Relaxed structures from a DFT study of interstitial P in MoO3 (Pnma)

They can include metastable forms and reference structures, such as a clean host or a free molecule. Learned potentials proposed many of the starting structures, and made any amorphous part.

A periodic cell (Mo32O96P, charge +5), relaxed in r2SCAN+rVV10 with forces of up to 0.32 eV/Å left:
129
Lattice="0 7.3568 -7.8071 0 -7.3568 -7.8071 -13.7642 0 0" pbc="T T T"
Mo -5.331 0.999 -13.924
O -3.677 0.968 -13.784
O -5.991 -0.922 -13.671
O -1.242 -0.924 -13.741
O -9.843 -0.914 -13.562
O -12.551 0.899 -13.648
O -7.717 0.891 -13.627
Mo -7.943 -0.923 -13.255
Mo -1.456 -0.921 -12.002
Mo -1.442 2.767 -12.014
O -5.624 -2.723 -11.776
O -3.109 -0.922 -11.837
O -5.626 0.882 -11.775
O -3.092 2.771 -11.825
O -0.897 -2.761 -11.707
O -12.857 -0.921 -11.684
O -0.897 0.919 -11.71
O -12.867 2.742 -11.692
O -10.704 -2.755 -11.589
O -8.056 -0.921 -11.577
O -10.703 0.913 -11.584
O -8.123 2.765 -11.607
Mo -12.348 -2.759 -11.333
Mo -12.348 0.916 -11.332
Mo -5.392 -2.756 -10.038
Mo -5.392 0.916 -10.038
Mo -5.364 4.594 -10.027
O -3.74 -2.734 -9.89
O -3.74 0.896 -9.891
O -3.71 4.606 -9.866
O -1.24 -4.596 -9.794
O -1.212 -0.921 -9.818
O -1.238 2.751 -9.793
O -5.929 -4.594 -9.748
O -7.796 -2.747 -9.727
O -9.943 -0.926 -9.657
O -5.977 -0.92 -9.728
O -7.802 0.904 -9.723
O -5.932 2.754 -9.746
O -12.504 4.604 -9.661
O -7.764 4.616 -9.695
O -12.506 -2.773 -9.608
O -12.508 0.927 -9.607
O -9.948 -4.642 -9.503
O -9.951 2.8 -9.501
Mo -8.29 -4.602 -9.395
Mo -8.299 -0.923 -9.446
Mo -8.292 2.762 -9.395
Mo -1.541 -4.523 -8.088
Mo -1.466 -0.921 -8.098
Mo -1.54 2.678 -8.087
Mo -1.514 6.435 -8.078
O -3.194 -4.542 -7.976
O -3.119 -0.92 -7.958
O -3.193 2.698 -7.975
O -3.165 6.433 -7.896
O -5.589 -6.415 -7.83
O -0.863 -6.401 -7.784
O -12.694 -4.637 -7.801
O -5.624 -2.762 -7.848
O -0.905 -2.763 -7.791
O -12.815 -0.924 -7.777
O -5.624 0.919 -7.847
O -0.901 0.92 -7.788
O -12.682 2.792 -7.799
O -5.594 4.572 -7.829
O -0.858 4.557 -7.786
O -13.046 6.437 -7.815
O -8.537 6.435 -7.763
O -10.742 -7 -7.721
O -8.011 -4.602 -7.681
O -8.122 -0.925 -7.676
O -8.013 2.76 -7.681
O -10.746 5.167 -7.718
O -10.599 -2.689 -7.587
O -10.597 0.838 -7.589
Mo -12.598 -6.427 -7.538
Mo -12.257 -2.722 -7.476
Mo -12.255 0.871 -7.478
Mo -12.593 4.578 -7.54
P -9.998 6.441 -7.314
Mo -5.35 -2.735 -6.128
Mo -5.353 0.891 -6.127
Mo -5.331 4.514 -6.116
O -3.696 -2.739 -5.996
O -3.699 0.897 -5.994
O -3.676 4.541 -5.983
O -1.235 -4.602 -5.946
O -1.207 -0.923 -5.942
O -1.234 2.759 -5.946
O -9.943 -4.724 -5.768
O -5.917 -4.577 -5.796
O -12.552 -2.788 -5.772
O -7.827 -2.749 -5.816
Mo -8.331 -0.923 -5.758
O -5.929 -0.922 -5.847
O -12.547 0.941 -5.773
O -7.826 0.904 -5.819
O -5.92 2.734 -5.795
O -9.945 2.872 -5.767
O -12.554 4.615 -5.843
O -7.725 4.623 -5.816
O -9.978 -0.923 -5.626
Mo -8.302 -4.602 -5.523
Mo -8.304 2.754 -5.524
Mo -1.44 -0.921 -4.22
Mo -1.442 2.747 -4.207
O -3.092 -0.923 -4.054
O -3.093 2.744 -4.02
O -0.896 -2.757 -3.885
O -5.605 -2.736 -3.943
O -12.807 -0.922 -3.902
O -7.905 -0.92 -3.893
O -5.607 0.893 -3.944
O -0.898 0.915 -3.886
O -12.866 2.771 -3.887
O -10.667 -2.842 -3.803
O -10.667 1 -3.799
O -8.121 2.746 -3.801
Mo -12.315 -2.772 -3.597
Mo -12.315 0.929 -3.596
Mo -5.363 0.92 -2.22
O -9.909 -0.918 -2.146
Mo -8.245 -0.921 -2.133
O -3.709 0.906 -2.064
O -1.286 -0.921 -1.979
O -5.942 -0.921 -1.889
O -12.508 0.911 -1.854
O -7.761 0.9 -1.886

A periodic cell (Mo32O96P, charge +5), relaxed in HSE06 with forces of up to 0.14 eV/Å left:
129
Lattice="0 7.3568 -7.8071 0 -7.3568 -7.8071 -13.7642 0 0" pbc="T T T"
Mo -5.478 0.931 -13.983
O -3.846 0.933 -13.775
O -1.241 -0.951 -13.724
O -6.007 -0.917 -13.668
O -12.528 0.931 -13.569
O -7.764 0.906 -13.632
O -9.887 -0.923 -13.544
Mo -8.261 -0.919 -13.263
Mo -1.458 -0.919 -12.004
Mo -1.486 2.763 -11.993
O -5.683 -2.758 -11.762
O -3.091 -0.94 -11.837
O -3.122 2.775 -11.817
O -0.89 -2.757 -11.687
O -12.864 -0.933 -11.667
O -5.654 0.921 -11.738
O -0.931 0.92 -11.711
O -10.761 -2.754 -11.609
O -8.134 -0.903 -11.553
O -12.888 2.788 -11.649
O -8.141 2.766 -11.616
O -10.744 0.962 -11.465
Mo -12.386 -2.757 -11.369
Mo -12.386 0.924 -11.34
Mo -5.448 -2.757 -10.06
Mo -5.375 0.85 -10.048
Mo -5.412 4.6 -10.039
O -3.813 -2.759 -9.905
O -3.739 0.871 -9.922
O -1.251 -4.601 -9.794
O -1.251 -0.913 -9.795
O -1.275 2.74 -9.775
O -7.607 4.597 -9.755
O -3.778 4.602 -9.837
O -5.997 -4.603 -9.748
O -7.822 -2.755 -9.718
O -5.994 -0.912 -9.75
O -7.949 0.971 -9.744
O -6.049 2.725 -9.742
O -9.891 3.328 -9.674
O -12.092 4.6 -9.734
O -12.531 -2.755 -9.616
O -12.64 0.931 -9.641
O -10.007 -4.519 -9.543
O -10.004 -0.987 -9.54
Mo -8.054 2.745 -9.482
Mo -8.365 -4.55 -9.418
Mo -8.362 -0.957 -9.416
P -10.641 4.596 -9.27
Mo -1.502 -4.571 -8.091
Mo -1.504 -0.942 -8.092
Mo -1.513 2.684 -8.078
Mo -1.514 6.517 -8.077
O -5.665 -6.441 -7.898
O -3.137 -4.58 -7.942
O -5.686 -2.756 -7.893
O -3.139 -0.935 -7.944
O -5.663 0.925 -7.897
O -3.149 2.715 -7.919
O -5.658 4.601 -7.878
O -3.151 6.489 -7.924
O -0.939 -6.415 -7.758
O -12.828 -4.576 -7.769
O -0.941 -2.756 -7.81
O -12.827 -0.936 -7.767
O -0.941 0.901 -7.758
O -12.925 2.798 -7.76
O -8.095 2.78 -7.807
O -0.862 4.601 -7.819
O -12.918 6.401 -7.757
O -8.092 6.418 -7.807
O -10.747 -6.548 -7.721
O -8.091 -4.622 -7.73
Mo -12.34 -2.755 -7.688
O -8.087 -0.89 -7.729
O -10.748 1.043 -7.722
O -10.812 4.594 -7.724
O -10.709 -2.755 -7.576
Mo -12.37 -6.427 -7.467
Mo -12.371 0.919 -7.467
Mo -12.701 4.601 -7.392
Mo -5.477 -2.757 -6.187
Mo -5.477 0.911 -6.175
Mo -5.46 4.6 -6.159
O -3.843 -2.755 -6.001
O -3.846 0.908 -5.966
O -3.826 4.601 -5.971
O -6.004 -4.593 -5.851
O -1.265 -4.573 -5.894
O -1.267 -0.94 -5.893
O -6.006 2.76 -5.863
O -1.239 2.794 -5.915
O -9.929 -4.678 -5.759
O -12.748 -2.758 -5.84
O -7.821 -2.757 -5.841
O -6.005 -0.921 -5.849
O -9.929 -0.835 -5.762
O -12.526 0.914 -5.761
O -7.763 0.937 -5.824
O -7.775 4.599 -5.811
O -9.887 2.766 -5.733
O -12.591 4.599 -5.731
Mo -8.299 -4.607 -5.534
Mo -8.298 -0.908 -5.533
Mo -8.261 2.761 -5.455
Mo -1.486 -0.919 -4.185
Mo -1.457 2.761 -4.197
Mo -12.412 -2.757 -4.086
O -10.763 -2.758 -4.118
O -3.121 -0.931 -4.007
O -3.091 2.781 -4.032
O -5.613 -2.758 -3.926
O -0.921 -2.757 -3.851
O -5.656 0.924 -3.929
O -0.929 0.923 -3.903
O -12.861 2.776 -3.857
O -12.886 -0.946 -3.844
O -8.145 -0.924 -3.808
O -10.742 0.88 -3.658
O -8.132 2.747 -3.744
Mo -12.384 0.919 -3.532
Mo -5.375 0.993 -2.239
O -3.74 0.973 -2.115
O -1.271 -0.897 -1.967
O -9.889 -1.491 -1.863
O -6.054 -0.882 -1.937
O -7.96 0.872 -1.935
O -12.638 0.91 -1.833
Mo -8.056 -0.899 -1.675

A periodic cell (Mo32O96P, charge +4, net moment 1 μB), relaxed in HSE06 with forces of up to 0.23 eV/Å left:
129
Lattice="0 7.3568 -7.8071 0 -7.3568 -7.8071 -13.7642 0 0" pbc="T T T"
Mo -5.401 0.83 -13.932
O -3.773 1.013 -13.76
O -1.15 -0.947 -13.718
O -9.809 -0.644 -13.651
O -7.688 0.928 -13.735
O -5.727 -0.972 -13.645
O -12.447 0.901 -13.61
Mo -8.898 0.635 -12.367
Mo -1.395 -0.948 -12.015
Mo -1.383 2.775 -12.007
O -3.034 -0.926 -11.866
O -5.64 -2.77 -11.775
O -3.01 2.751 -11.776
O -0.848 -2.766 -11.697
O -10.747 -2.715 -11.669
O -12.866 -0.918 -11.677
O -5.67 0.887 -11.733
O -0.774 0.91 -11.711
O -12.806 2.712 -11.689
O -10.674 0.792 -11.625
O -8.217 -0.626 -11.478
O -8.327 2.07 -11.488
Mo -12.443 0.901 -11.392
Mo -12.365 -2.78 -11.33
Mo -5.438 -2.788 -10.061
Mo -8.338 -4.592 -9.955
Mo -5.448 0.891 -10.021
Mo -5.462 4.568 -10.022
O -3.804 -2.771 -9.866
O -3.812 0.901 -9.862
O -7.876 4.503 -9.871
O -5.996 -4.624 -9.774
O -1.189 -4.612 -9.823
O -9.962 -4.514 -9.766
O -7.764 -2.748 -9.848
O -1.204 -0.903 -9.815
O -6.028 2.724 -9.755
O -1.098 2.755 -9.803
O -3.83 4.591 -9.837
O -5.985 -0.952 -9.713
O -12.503 0.913 -9.708
O -12.323 4.577 -9.661
O -12.454 -2.761 -9.627
O -9.971 2.723 -9.579
O -9.884 -0.998 -9.506
Mo -8.327 2.719 -9.473
O -7.773 0.838 -9.409
Mo -8.248 -0.986 -9.309
Mo -1.425 -4.598 -8.119
Mo -1.399 -0.931 -8.102
Mo -1.359 2.737 -8.103
Mo -1.366 6.443 -8.105
O -3.061 -4.618 -7.963
O -2.994 2.747 -7.989
O -8.054 -4.436 -7.941
O -3.031 -0.876 -7.902
O -2.997 6.372 -7.902
O -5.645 -6.459 -7.839
O -0.872 -6.454 -7.798
O -10.711 -6.404 -7.823
O -12.862 -4.596 -7.787
O -5.64 -2.777 -7.795
O -0.902 -2.761 -7.814
O -12.822 -0.945 -7.774
O -5.621 0.929 -7.797
O -0.791 0.934 -7.802
O -12.635 2.813 -7.77
O -5.697 4.558 -7.839
O -0.677 4.579 -7.799
O -8.348 6.213 -7.84
O -12.799 6.407 -7.811
O -10.688 0.812 -7.698
O -8.123 2.802 -7.712
O -8.063 -1.143 -7.571
Mo -12.333 -6.411 -7.519
O -10.67 -2.845 -7.543
Mo -12.365 4.61 -7.487
Mo -12.318 -2.788 -7.437
Mo -12.32 0.858 -7.449
O -10.466 4.911 -7.439
P -9.251 5.644 -6.756
Mo -8.089 -4.5 -6.24
Mo -5.374 -2.721 -6.092
Mo -5.444 0.961 -6.088
Mo -5.359 4.568 -6.14
O -3.738 -2.786 -5.961
O -3.725 4.43 -6.049
O -6.077 -4.603 -5.851
O -1.215 -4.605 -5.909
O -1.167 -0.929 -5.914
O -7.859 0.881 -5.863
O -3.812 1.017 -5.901
O -1.168 2.766 -5.923
O -8.391 4.66 -5.939
O -9.678 -4.958 -5.814
O -5.928 -0.918 -5.807
O -12.497 0.905 -5.753
O -10.084 2.551 -5.818
Mo -8.454 2.689 -5.795
O -6.092 2.792 -5.82
O -12.528 4.619 -5.821
O -12.59 -2.787 -5.745
O -7.838 -2.802 -5.659
O -9.99 -0.889 -5.669
Mo -8.354 -0.912 -5.632
Mo -1.39 -0.939 -4.208
Mo -1.39 2.733 -4.207
O -3.026 -0.951 -4.04
O -8.151 2.744 -3.956
O -3.022 2.753 -4.016
O -10.662 -2.866 -3.9
O -5.641 -2.793 -3.935
O -0.832 -2.775 -3.877
O -12.78 -0.946 -3.869
O -5.721 0.898 -3.907
O -0.864 0.901 -3.907
O -12.84 2.763 -3.881
O -8.05 -0.888 -3.83
O -10.691 0.95 -3.715
Mo -12.277 -2.766 -3.584
Mo -12.335 0.91 -3.564
Mo -5.447 0.881 -2.2
O -3.809 0.851 -2.083
O -10.005 -0.978 -2.044
Mo -8.369 -0.943 -1.998
O -1.178 -0.949 -2.005
O -6.051 -0.955 -1.915
O -12.593 0.913 -1.87
O -7.916 0.909 -1.918

A periodic cell (Mo32O96P, charge +2, net moment 1 μB), relaxed in HSE06 with forces of up to 0.28 eV/Å left:
129
Lattice="0 7.3568 -7.8071 0 -7.3568 -7.8071 -13.7642 0 0" pbc="T T T"
O -5.917 -0.909 -13.73
O -1.231 -0.921 -13.72
O -3.781 0.859 -13.69
O -12.556 0.922 -13.597
O -7.771 0.944 -13.647
O -9.981 -0.924 -13.54
Mo -5.407 0.824 -13.49
Mo -8.347 -0.931 -13.403
Mo -1.416 -0.921 -12.013
Mo -1.418 2.759 -12.017
O -5.659 -2.804 -11.795
O -3.061 -0.928 -11.811
O -3.065 2.759 -11.828
O -0.903 -2.758 -11.709
O -12.875 -0.92 -11.708
O -8.087 -0.907 -11.684
O -0.908 0.918 -11.71
O -5.633 0.955 -11.749
O -12.89 2.759 -11.706
O -8.161 2.759 -11.659
O -10.719 -2.783 -11.596
O -10.719 0.946 -11.597
Mo -12.363 -2.76 -11.402
Mo -12.362 0.921 -11.404
Mo -5.434 -2.672 -10.069
Mo -8.365 -4.598 -9.98
O -3.806 -2.718 -9.882
O -1.228 -4.597 -9.816
O -7.776 -2.77 -9.802
O -5.925 -0.938 -9.773
O -1.227 -0.922 -9.817
O -7.792 0.914 -9.757
O -3.758 0.95 -9.822
O -5.924 2.759 -9.774
O -1.227 2.759 -9.82
O -7.791 4.604 -9.757
O -3.759 4.568 -9.823
O -9.967 -4.598 -9.652
O -12.557 -2.758 -9.695
O -9.969 -0.919 -9.66
O -12.56 0.919 -9.697
Mo -5.387 0.956 -9.733
O -10.002 2.759 -9.656
O -12.561 4.599 -9.697
Mo -5.388 4.561 -9.732
O -6.01 -4.598 -9.596
Mo -8.372 2.759 -9.598
Mo -8.338 -0.918 -9.499
Mo -1.421 -4.598 -8.11
Mo -1.422 -0.923 -8.111
Mo -1.411 2.759 -8.113
Mo -1.422 6.441 -8.111
O -3.066 -4.598 -7.911
O -3.066 -0.925 -7.914
O -5.618 0.924 -7.875
O -3.055 2.759 -7.908
O -5.617 4.593 -7.874
O -3.066 6.442 -7.914
O -0.909 -6.436 -7.804
O -5.634 -6.054 -7.845
O -12.881 -4.598 -7.805
O -7.759 -4.598 -7.835
P -6.209 -4.598 -7.837
O -5.634 -3.142 -7.845
O -0.909 -2.76 -7.803
O -8.104 -0.956 -7.779
O -12.889 -0.922 -7.802
O -0.907 0.918 -7.807
O -12.881 2.759 -7.803
O -8.117 2.759 -7.809
O -0.907 4.599 -7.806
O -12.89 6.44 -7.802
O -8.104 6.474 -7.778
O -10.721 -6.444 -7.695
O -10.721 -2.751 -7.695
O -10.728 0.902 -7.703
O -10.728 4.616 -7.703
Mo -12.362 -6.436 -7.498
Mo -12.362 -2.759 -7.498
Mo -12.37 0.914 -7.499
Mo -12.37 4.603 -7.499
O -6.001 -4.598 -6.093
Mo -5.412 0.957 -6.057
Mo -5.412 4.561 -6.055
O -5.955 2.758 -5.962
O -9.961 -4.598 -5.853
O -1.223 -4.599 -5.914
O -3.781 -2.698 -5.882
O -5.919 -0.93 -5.924
O -1.231 -0.917 -5.913
O -7.794 0.891 -5.878
O -3.783 0.952 -5.947
O -10.031 2.759 -5.867
Mo -8.404 2.759 -5.923
O -1.229 2.758 -5.912
O -7.794 4.627 -5.878
O -3.782 4.565 -5.946
O -12.555 -2.761 -5.789
O -7.771 -2.784 -5.84
O -12.558 0.92 -5.791
O -12.557 4.598 -5.791
Mo -5.407 -2.663 -5.681
O -9.981 -0.915 -5.733
Mo -8.347 -4.598 -5.589
Mo -8.347 -0.908 -5.596
Mo -1.416 -0.917 -4.206
Mo -1.416 2.759 -4.206
O -3.061 -0.91 -4.003
O -5.659 0.964 -3.988
O -3.06 2.758 -3.999
O -5.634 -2.794 -3.942
O -0.908 -2.758 -3.904
O -12.875 -0.919 -3.901
O -8.087 -0.932 -3.876
O -0.902 0.919 -3.901
O -12.889 2.759 -3.898
O -8.19 2.759 -3.922
O -10.719 -2.784 -3.789
O -10.719 0.944 -3.789
Mo -12.362 -2.76 -3.597
Mo -12.363 0.921 -3.595
Mo -5.435 0.833 -2.262
O -3.807 0.879 -2.075
O -5.926 -0.901 -1.965
O -1.227 -0.919 -2.01
O -7.777 0.931 -1.995
O -9.969 -0.92 -1.853
O -12.557 0.919 -1.888
Mo -8.338 -0.921 -1.691

A periodic cell (Mo32O96P, charge +1), relaxed in HSE06 with forces of up to 0.16 eV/Å left:
129
Lattice="0 7.3568 -7.8071 0 -7.3568 -7.8071 -13.7642 0 0" pbc="T T T"
O -5.904 -0.906 -13.729
O -1.233 -0.92 -13.719
O -3.787 0.87 -13.685
O -9.984 -0.933 -13.564
O -12.56 0.923 -13.6
O -7.745 0.952 -13.622
Mo -8.346 -0.935 -13.452
Mo -5.416 0.827 -13.479
Mo -1.419 -0.921 -12.011
Mo -1.42 2.759 -12.014
O -5.655 -2.807 -11.793
O -3.062 -0.929 -11.807
O -3.065 2.759 -11.822
O -0.908 -2.758 -11.709
O -12.878 -0.919 -11.711
O -8.093 -0.904 -11.697
O -0.913 0.918 -11.709
O -5.631 0.956 -11.739
O -12.893 2.759 -11.708
O -10.721 -2.781 -11.598
O -10.723 0.944 -11.602
O -8.166 2.759 -11.644
Mo -12.361 -2.76 -11.406
Mo -12.362 0.921 -11.408
Mo -5.446 -2.676 -10.066
Mo -8.354 -4.598 -9.991
O -3.815 -2.734 -9.869
O -1.23 -4.597 -9.816
O -7.749 -2.771 -9.811
O -5.908 -0.94 -9.774
O -1.229 -0.922 -9.817
O -3.766 0.947 -9.815
O -5.913 2.759 -9.763
O -1.229 2.759 -9.819
O -3.766 4.571 -9.814
O -9.959 -4.598 -9.658
O -12.56 -2.758 -9.698
O -9.97 -0.911 -9.682
O -12.564 0.918 -9.699
O -7.767 0.904 -9.72
Mo -5.4 0.956 -9.723
O -12.565 4.6 -9.699
O -7.767 4.613 -9.72
Mo -5.4 4.562 -9.72
O -6.005 -4.599 -9.588
O -10.017 2.759 -9.644
Mo -8.384 2.759 -9.609
Mo -8.335 -0.912 -9.543
Mo -1.422 -4.598 -8.109
Mo -1.425 -0.924 -8.109
Mo -1.414 2.759 -8.111
Mo -1.425 6.441 -8.109
O -3.064 -4.598 -7.907
O -3.068 -0.927 -7.912
O -5.614 0.921 -7.867
O -3.056 2.759 -7.905
O -5.613 4.596 -7.866
O -3.068 6.444 -7.911
O -0.913 -6.436 -7.804
O -5.633 -6.052 -7.835
O -12.883 -4.598 -7.808
O -7.758 -4.598 -7.825
P -6.213 -4.598 -7.829
O -5.633 -3.145 -7.836
O -0.913 -2.76 -7.803
O -8.109 -0.971 -7.785
O -12.892 -0.922 -7.804
O -0.913 0.918 -7.807
O -12.886 2.759 -7.806
O -8.128 2.758 -7.792
O -0.913 4.6 -7.806
O -12.892 6.44 -7.804
O -8.109 6.489 -7.785
O -10.722 -6.443 -7.698
O -10.722 -2.753 -7.698
O -10.732 0.899 -7.704
O -10.732 4.62 -7.705
Mo -12.36 -6.436 -7.502
Mo -12.36 -2.759 -7.502
Mo -12.368 0.915 -7.502
Mo -12.368 4.603 -7.502
O -5.993 -4.597 -6.084
Mo -5.421 0.955 -6.051
O -5.941 2.758 -5.961
Mo -5.42 4.561 -6.048
O -1.225 -4.599 -5.913
O -3.787 -2.71 -5.877
O -5.906 -0.933 -5.922
O -1.233 -0.918 -5.912
O -7.776 0.89 -5.869
O -3.787 0.949 -5.937
O -10.029 2.759 -5.864
Mo -8.398 2.759 -5.933
O -1.23 2.758 -5.912
O -7.775 4.628 -5.869
O -3.786 4.567 -5.935
O -9.957 -4.598 -5.846
O -12.559 -2.761 -5.793
O -7.745 -2.791 -5.815
O -9.984 -0.905 -5.757
O -12.562 0.919 -5.792
O -12.562 4.599 -5.792
Mo -5.417 -2.666 -5.671
Mo -8.339 -4.598 -5.581
Mo -8.346 -0.904 -5.645
Mo -1.419 -0.917 -4.204
Mo -1.418 2.759 -4.205
O -3.062 -0.91 -4
O -5.655 0.966 -3.986
O -3.061 2.758 -3.999
O -5.632 -2.796 -3.932
O -0.913 -2.757 -3.903
O -12.878 -0.919 -3.904
O -8.094 -0.935 -3.889
O -0.908 0.919 -3.901
O -12.891 2.759 -3.901
O -8.189 2.759 -3.941
O -10.723 -2.783 -3.795
O -10.721 0.942 -3.792
Mo -12.362 -2.76 -3.6
Mo -12.361 0.921 -3.599
Mo -5.447 0.836 -2.26
O -3.816 0.894 -2.061
O -5.909 -0.9 -1.965
O -1.229 -0.918 -2.01
O -7.75 0.932 -2.004
O -9.97 -0.928 -1.874
O -12.56 0.919 -1.891
Mo -8.335 -0.927 -1.736

A periodic cell (Mo32O96P, net moment 1 μB), relaxed in HSE06 with forces of up to 0.13 eV/Å left:
129
Lattice="0 7.3568 -7.8071 0 -7.3568 -7.8071 -13.7642 0 0" pbc="T T T"
O -5.928 -0.945 -13.682
O -1.224 -0.922 -13.724
O -3.776 0.866 -13.692
O -9.98 -0.919 -13.558
O -12.555 0.921 -13.597
O -7.744 0.944 -13.628
Mo -5.406 0.832 -13.493
Mo -8.337 -0.935 -13.415
Mo -1.414 -0.922 -12.014
Mo -1.417 2.759 -12.016
O -5.667 -2.831 -11.791
O -3.054 -0.932 -11.811
O -3.058 2.759 -11.827
O -0.896 -2.758 -11.71
O -12.87 -0.92 -11.709
O -8.11 -0.907 -11.681
O -5.628 0.943 -11.707
O -0.906 0.918 -11.712
O -12.884 2.759 -11.709
O -8.164 2.758 -11.66
O -10.712 -2.775 -11.596
O -10.717 0.938 -11.602
Mo -12.351 -2.759 -11.405
Mo -12.354 0.921 -11.406
Mo -5.445 -2.676 -10.062
Mo -8.356 -4.598 -9.991
O -3.807 -2.732 -9.882
O -1.217 -4.598 -9.82
O -7.762 -2.768 -9.806
O -5.913 -0.944 -9.775
O -1.219 -0.92 -9.82
Mo -5.398 0.961 -9.768
O -3.759 0.96 -9.821
O -5.962 2.759 -9.751
O -1.22 2.759 -9.822
Mo -5.398 4.557 -9.768
O -3.76 4.558 -9.821
O -12.555 -2.759 -9.696
O -9.978 -0.918 -9.656
O -12.559 0.918 -9.698
O -7.8 0.881 -9.714
O -10.035 2.758 -9.669
O -12.559 4.599 -9.698
O -7.8 4.636 -9.714
O -9.963 -4.599 -9.649
O -6.035 -4.598 -9.609
Mo -8.398 2.759 -9.634
Mo -8.336 -0.911 -9.505
Mo -1.416 -4.598 -8.112
Mo -1.421 -0.921 -8.112
Mo -1.409 2.759 -8.113
Mo -1.421 6.439 -8.112
O -5.626 -6.047 -7.855
O -3.056 -4.598 -7.915
O -5.626 -3.148 -7.855
O -3.061 -0.924 -7.919
O -5.632 0.903 -7.873
O -3.048 2.759 -7.908
O -5.632 4.615 -7.873
O -3.061 6.442 -7.919
O -0.906 -6.436 -7.806
O -12.875 -4.598 -7.805
O -7.753 -4.598 -7.824
P -6.209 -4.598 -7.838
O -0.906 -2.759 -7.806
O -8.107 -0.995 -7.773
O -12.883 -0.922 -7.804
O -0.902 0.918 -7.808
O -12.874 2.759 -7.804
O -8.169 2.758 -7.792
O -0.902 4.6 -7.808
O -12.883 6.439 -7.804
O -8.107 6.512 -7.773
O -10.717 -6.44 -7.696
O -10.717 -2.756 -7.696
O -10.722 0.898 -7.702
O -10.722 4.619 -7.703
Mo -12.353 -6.438 -7.501
Mo -12.353 -2.759 -7.5
Mo -12.358 0.915 -7.501
Mo -12.358 4.602 -7.501
O -5.996 -4.598 -6.086
Mo -5.436 0.95 -6.058
Mo -5.436 4.568 -6.058
O -5.992 2.759 -5.972
O -9.949 -4.598 -5.856
O -1.218 -4.598 -5.918
O -3.777 -2.705 -5.885
O -5.928 -0.894 -5.876
O -1.224 -0.917 -5.916
O -7.818 0.881 -5.875
O -3.798 0.956 -5.941
O -10.053 2.759 -5.855
Mo -8.419 2.759 -5.949
O -1.216 2.759 -5.916
O -7.818 4.637 -5.875
O -3.798 4.562 -5.941
O -12.555 -2.76 -5.79
O -7.744 -2.783 -5.821
O -9.98 -0.92 -5.751
O -12.554 0.918 -5.79
O -12.554 4.6 -5.79
Mo -5.407 -2.671 -5.685
Mo -8.325 -4.598 -5.594
Mo -8.337 -0.905 -5.608
Mo -1.414 -0.917 -4.207
Mo -1.41 2.759 -4.208
O -3.054 -0.907 -4.004
O -5.667 0.992 -3.984
O -3.049 2.759 -4.004
O -5.628 -2.781 -3.901
O -0.906 -2.757 -3.905
O -12.87 -0.92 -3.902
O -8.11 -0.933 -3.874
O -0.896 0.919 -3.903
O -12.875 2.759 -3.899
O -8.215 2.758 -3.936
O -10.717 -2.778 -3.795
O -10.712 0.936 -3.789
Mo -12.354 -2.76 -3.599
Mo -12.351 0.919 -3.598
Mo -5.445 0.836 -2.255
O -3.807 0.893 -2.075
O -5.913 -0.895 -1.968
O -1.218 -0.918 -2.013
O -7.761 0.929 -1.999
O -12.555 0.92 -1.888
O -9.978 -0.92 -1.849
Mo -8.336 -0.929 -1.698
